When ScTe₂Y₂(1 0 0) (space group #127) (film thickness 12.0 Å) is calculated with r2SCAN, the surface formation energy is 0.86 J m⁻². We ran r2SCAN on BaSb₂Th(112̄0) (space group #166) (film thickness 9.2 Å) and found that its calculated band gap is 0.73 eV. We ran r2SCAN+D3(BJ) on As₃GaIn₄N₂ (space group #12) and found that its calculated band gap is 0.00 eV. We ran r2SCAN on the (110) surface of Mg2TiAu3 (space group P4/mmm) (8.9 Å film) and found that its electronic DOS in a window of about ±0.2 eV centered on the Fermi energy is 0.552 states/eV per atom and its maximum local spin moment is 1.220 μB. We ran PBEsol on a neutral platinum-on-germanium antisite defect in CaGe₂Pt₄ (space group #136) (28-atom supercell) and found that its electronic DOS in a window of about ±0.4 eV centered on the Fermi energy is 0.438 states/eV per atom. We ran HSE06 on YRh2Pt (space group C2/m) and found that its electronic DOS in a window of about ±0.4 eV centered on the Fermi energy is 0.459 states/eV per atom. When a neutral carbon-on-boron antisite defect in B₂CS₃Zr₆ (space group #2) (36-atom supercell) is calculated with r2SCAN, the electronic DOS in a window of about ±0.4 eV centered on the Fermi energy is 0.309 states/eV per atom. We ran r2SCAN on a lead-on-silicon substitution in FeRuSi₂Y₂ (space group #115) (site fraction 1/8) and found that its ΔE_sub is 1.92 eV. When As₄Ga₄SZn (space group #160) is calculated with HSE06, the formation energy from the elements is -0.54 eV per atom. Measurements on Ge (Fd-3m) find a volume of 22.63 Å³/atom (diffraction). When hexagonal-diamond germanium is calculated with PBEsol, the average volume per atom is 22.8 Å^3/atom. We ran HSE06 on CsGaHg₂Se₄(0 0 1) (space group #23) (film thickness 13.7 Å) and found that its surface formation energy is 0.09 J m⁻². When a phosphorus-on-sulfur substitution (next to 3 Cu and 1 Ge) in copper germanium sulfide (Cu₂GeS₃) (space group #44) (site fraction 1/15) is calculated with PBEsol, the electronic DOS in a window of about ±0.4 eV centered on the Fermi energy is 0.214 states/eV per atom. When BiSn₂Sr₂(1 1 0) (space group #65) (film thickness 4.4 Å) is calculated with r2SCAN+SOC, the electronic DOS in a window of about ±0.2 eV centered on the Fermi energy is 1.124 states/eV per atom. We ran r2SCAN+D4 on the (100) surface of AgIBr2 (space group C2/m) (11.0 Å film) and found that its conduction band minimum below the vacuum level is 5.03 eV. When CuNi₅(1 1 0) (space group #123) (film thickness 5.2 Å) is calculated with PBEsol (remark: doubtful), the total magnetic moment per atom is 0.58 μ_B/atom. We ran PBEsol on a neutral Y vacancy in YNi4As2 (space group P42/mnm) (28-atom cell) and found that its electronic DOS in a window of about ±0.4 eV centered on the Fermi energy is 0.788 states/eV per atom.